Simulation summary

| Compound | Space group | Functional | Remark | Result | experimental value |
|---|---|---|---|---|---|
| orthorhombic ZnInAlO4 | Imma, no. 74 | DFT-r2SCAN | - | shear modulus (Hill average) 83.42 GPa; Young's modulus (Hill average) 215.9 GPa; Poisson's ratio (Hill average) 0.294; longitudinal speed of sound in a polycrystal 7.013 km/s; transverse speed of sound in a polycrystal 3.787 km/s | - |
| cubic perovskite SrNbO3 | Pm-3m, no. 221 | PET-OMat-S (machine-learned potential) | - | shear modulus (Hill average) 71.26 GPa; Young's modulus (Hill average) 187.3 GPa; elastic constant C11 320.9 GPa; elastic constant C12 91.18 GPa; elastic constant C44 51.24 GPa; Poisson's ratio (Hill average) 0.314 | - |
| Pt3Cd3SnSb | Pm | PET-OMat-S (machine-learned potential) | - | shear modulus (Hill average) 18.84 GPa; Young's modulus (Hill average) 51.90 GPa; Poisson's ratio (Hill average) 0.378; longitudinal speed of sound in a polycrystal 2.903 km/s; transverse speed of sound in a polycrystal 1.287 km/s; elastic Debye temperature 156.2 K | - |
| In2AlP2As | P3m1 | DFT (LDA) | - | shear modulus (Hill average) 35.77 GPa; Young's modulus (Hill average) 91.95 GPa; elastic constant C11 124.9 GPa; elastic constant C12 46.91 GPa; elastic constant C13 40.36 GPa | - |
| R8 Si | R-3 | SCC-DFTB (tight binding) | - | shear modulus (Hill average) 61.98 GPa; Young's modulus (Hill average) 154.1 GPa; energy relative to the diamond structure 227.3 meV/atom; Poisson's ratio (Hill average) 0.243; Vickers hardness (empirical estimate) 9.359 GPa | Si (Fd-3m): shear modulus = 68.9 GPa, Poisson's ratio = 0.22 (polycrystal, polysilicon); Si (diamond, Fd-3m): Knoop hardness = 1150 kgf/mm² (300 K); Si (phase not stated): Young's modulus = 164 GPa (polycrystal, indentation modulus, as-grown fluidized-bed granules, nanoindentation) |
| orthorhombic W2MoSi6 | C222, no. 21 | PET-OMAD-S (machine-learned potential) | - | shear modulus (Hill average) 134.9 GPa; Young's modulus (Hill average) 333.4 GPa; Poisson's ratio (Hill average) 0.236; longitudinal speed of sound in a polycrystal 6.668 km/s; transverse speed of sound in a polycrystal 3.919 km/s; elastic Debye temperature 546.1 K | - |
| monoclinic InAl3O6 | Cm, no. 8 | MACE-MPA-0 (machine-learned potential) | - | shear modulus (Hill average) 56.93 GPa; Young's modulus (Hill average) 152.5 GPa; Poisson's ratio (Hill average) 0.339; longitudinal speed of sound in a polycrystal 7.195 km/s; transverse speed of sound in a polycrystal 3.550 km/s; elastic Debye temperature 538.1 K | - |
| Ru2CoNi | P-6m2 | PET-OMat-S (machine-learned potential) | - | shear modulus (Hill average) 114.9 GPa; Young's modulus (Hill average) 296.1 GPa; elastic constant C11 395.1 GPa; elastic constant C12 157.4 GPa; elastic constant C13 142.9 GPa; elastic constant C33 422.2 GPa | - |
| orthorhombic WMoN2 | Pmm2, no. 25 | PET-OMAD-S (machine-learned potential) | - | shear modulus (Hill average) 115.5 GPa; Young's modulus (Hill average) 311.6 GPa; Poisson's ratio (Hill average) 0.348; longitudinal speed of sound in a polycrystal 6.229 km/s; transverse speed of sound in a polycrystal 3.007 km/s; elastic Debye temperature 467.1 K | - |
| PbSi5N8 | Pm | GFN1-xTB (tight binding) | - | shear modulus (Hill average) 62.60 GPa; Young's modulus (Hill average) 164.2 GPa; Poisson's ratio (Hill average) 0.311; longitudinal speed of sound in a polycrystal 7.191 km/s; transverse speed of sound in a polycrystal 3.765 km/s | - |
| trigonal Cd6SSe2Te3 | P3m1, no. 156 | PET-OMat-S (machine-learned potential) | - | shear modulus (Hill average) 13.96 GPa; Young's modulus (Hill average) 37.51 GPa; elastic constant C11 62.51 GPa; elastic constant C12 30.03 GPa; elastic constant C13 26.60 GPa; elastic constant C33 68.41 GPa | - |
| HfZrN2 | P-6m2 | PET-OMAD-S (machine-learned potential) | - | shear modulus (Hill average) 150.4 GPa; Young's modulus (Hill average) 372.1 GPa; elastic constant C11 448.1 GPa; elastic constant C12 149.5 GPa; elastic constant C13 117.1 GPa; elastic constant C33 458.1 GPa | - |
| Fe3Co3Pd2Ni4 | Cm | SevenNet-l3i5 (machine-learned potential) | - | shear modulus (Hill average) 73.14 GPa; Young's modulus (Hill average) 193.2 GPa; Poisson's ratio (Hill average) 0.321; longitudinal speed of sound in a polycrystal 5.407 km/s; transverse speed of sound in a polycrystal 2.778 km/s; elastic Debye temperature 409.6 K | - |
| orthorhombic Co4HfZrSi4 | Cmmm, no. 65 | PET-OMat-S (machine-learned potential) | - | shear modulus (Hill average) 98.74 GPa; Young's modulus (Hill average) 250.4 GPa; Poisson's ratio (Hill average) 0.268; longitudinal speed of sound in a polycrystal 6.391 km/s; transverse speed of sound in a polycrystal 3.599 km/s; elastic Debye temperature 501.2 K | - |
| monoclinic CuInSn | Cm, no. 8 | PET-OMat-S (machine-learned potential) | - | shear modulus (Hill average) 21.09 GPa; Young's modulus (Hill average) 56.36 GPa; Poisson's ratio (Hill average) 0.336; longitudinal speed of sound in a polycrystal 3.395 km/s; transverse speed of sound in a polycrystal 1.686 km/s; elastic Debye temperature 200.5 K | - |
| orthorhombic Ag6ZnSi | Pmm2, no. 25 | PET-OMat-S (machine-learned potential) | - | shear modulus (Hill average) 21.73 GPa; Young's modulus (Hill average) 60.15 GPa | - |
| rhombohedral Li2TaSbO6 | R3, no. 146 | PET-OMat-S (machine-learned potential) | - | shear modulus (Hill average) 106.8 GPa; Young's modulus (Hill average) 255.8 GPa; elastic constant C11 257.9 GPa; elastic constant C12 45.01 GPa; elastic constant C13 96.79 GPa; elastic constant C33 286.1 GPa | - |
| 1T-HfSe2 | P-3m1, no. 164 | PBE+D3(BJ) | - | shear modulus (Hill average) 27.17 GPa; Young's modulus (Hill average) 65.42 GPa; elastic constant C11 120.4 GPa; elastic constant C12 23.57 GPa; elastic constant C13 8.94 GPa | - |
| cubic In3GaAs4 | P-43m, no. 215 | DFT-PBE | doubtful: the k-mesh, or the interpolation on it, may be too coarse | shear modulus (Hill average) 20.86 GPa; Young's modulus (Hill average) 55.07 GPa; elastic constant C11 71.10 GPa; elastic constant C12 41.01 GPa; elastic constant C44 25.96 GPa; Poisson's ratio (Hill average) 0.320 | - |
| tetragonal Li2HgSiTe4 | I-42m, no. 121 | DFT-PBEsol | - | shear modulus (Hill average) 9.64 GPa; Young's modulus (Hill average) 26.08 GPa; elastic constant C11 42.83 GPa; elastic constant C12 29.00 GPa; elastic constant C13 22.68 GPa | - |
| monoclinic Sn4SSe2Te | C2/m, no. 12 | PET-OMAD-S (machine-learned potential) | - | shear modulus (Hill average) 23.23 GPa; Young's modulus (Hill average) 60.33 GPa; Poisson's ratio (Hill average) 0.299; longitudinal speed of sound in a polycrystal 3.625 km/s; transverse speed of sound in a polycrystal 1.942 km/s; elastic Debye temperature 216.0 K | - |
| La2TaNbO8 | P2 | MACE-MPA-0+D3(BJ) (machine-learned potential) | - | shear modulus (Hill average) 57.79 GPa; Young's modulus (Hill average) 152.3 GPa; Poisson's ratio (Hill average) 0.317; longitudinal speed of sound in a polycrystal 5.631 km/s; transverse speed of sound in a polycrystal 2.913 km/s; elastic Debye temperature 404.7 K | - |
| HgZnS2 | P3m1 | SevenNet-l3i5+D3(BJ) (machine-learned potential) | - | shear modulus (Hill average) 18.21 GPa; Young's modulus (Hill average) 49.87 GPa; elastic constant C11 83.27 GPa; elastic constant C12 52.96 GPa; elastic constant C13 45.88 GPa; elastic constant C33 119.7 GPa | - |
| tetragonal Ba2PbSnO6 | P4/mmm, no. 123 | SevenNet-l3i5 (machine-learned potential) | - | shear modulus (Hill average) 71.57 GPa; Young's modulus (Hill average) 178.0 GPa; elastic constant C11 222.1 GPa; elastic constant C12 62.66 GPa; elastic constant C13 62.94 GPa; elastic constant C33 220.4 GPa | - |
| hexagonal MgNi2Si | P63/mmc, no. 194 | SevenNet-l3i5 (machine-learned potential) | - | shear modulus (Hill average) 55.96 GPa; Young's modulus (Hill average) 144.0 GPa; elastic constant C11 220.8 GPa; elastic constant C12 99.51 GPa; elastic constant C13 65.40 GPa; elastic constant C33 144.5 GPa | - |
| orthorhombic Nb3ZrO8 | Cmmm, no. 65 | SevenNet-l3i5 (machine-learned potential) | - | shear modulus (Hill average) 52.79 GPa; Young's modulus (Hill average) 147.8 GPa; Poisson's ratio (Hill average) 0.400; longitudinal speed of sound in a polycrystal 7.049 km/s; transverse speed of sound in a polycrystal 2.882 km/s; elastic Debye temperature 438.9 K | - |
| orthorhombic GeMoCSn | Pmm2, no. 25 | PET-OMat-S (machine-learned potential) | - | shear modulus (Hill average) 23.73 GPa; Young's modulus (Hill average) 65.42 GPa; Poisson's ratio (Hill average) 0.378; longitudinal speed of sound in a polycrystal 4.348 km/s; transverse speed of sound in a polycrystal 1.923 km/s; elastic Debye temperature 240.7 K | - |
| monoclinic Cu3TaAs2I2 | Cm, no. 8 | PET-OMat-S (machine-learned potential) | - | shear modulus (Hill average) 12.84 GPa; Young's modulus (Hill average) 32.71 GPa; highest zone-centre vibration of the computed cell 284.4 cm⁻¹; energy relative to the Cmm2 order 53.03 meV/atom; Poisson's ratio (Hill average) 0.274; longitudinal speed of sound in a polycrystal 2.550 km/s | - |
| monoclinic Lu2Si2O7 | P21/m, no. 11 | DFT-PBEsol | - | shear modulus (Hill average) 66.77 GPa; Young's modulus (Hill average) 168.4 GPa; Poisson's ratio (Hill average) 0.261; longitudinal speed of sound in a polycrystal 5.684 km/s; transverse speed of sound in a polycrystal 3.231 km/s | Lu2Si2O7 (C2/m): Young's modulus = 178 GPa |
| orthorhombic Fe2GaB2 | Cmmm, no. 65 | MACE-MPA-0 (machine-learned potential) | - | shear modulus (Hill average) 101.7 GPa; Young's modulus (Hill average) 256.8 GPa; Poisson's ratio (Hill average) 0.263; longitudinal speed of sound in a polycrystal 6.488 km/s; transverse speed of sound in a polycrystal 3.680 km/s; elastic Debye temperature 586.1 K | - |
| trigonal SiGe | P3m1, no. 156 | RPBE | - | shear modulus (Hill average) 55.20 GPa; Young's modulus (Hill average) 131.7 GPa; elastic constant C11 152.4 GPa; elastic constant C12 39.09 GPa; elastic constant C13 23.76 GPa | - |
| orthorhombic PtHgPb | Imma, no. 74 | PET-OMat-S (machine-learned potential) | - | shear modulus (Hill average) 19.95 GPa; Young's modulus (Hill average) 54.57 GPa; Poisson's ratio (Hill average) 0.367; longitudinal speed of sound in a polycrystal 2.553 km/s; transverse speed of sound in a polycrystal 1.169 km/s; elastic Debye temperature 138.2 K | - |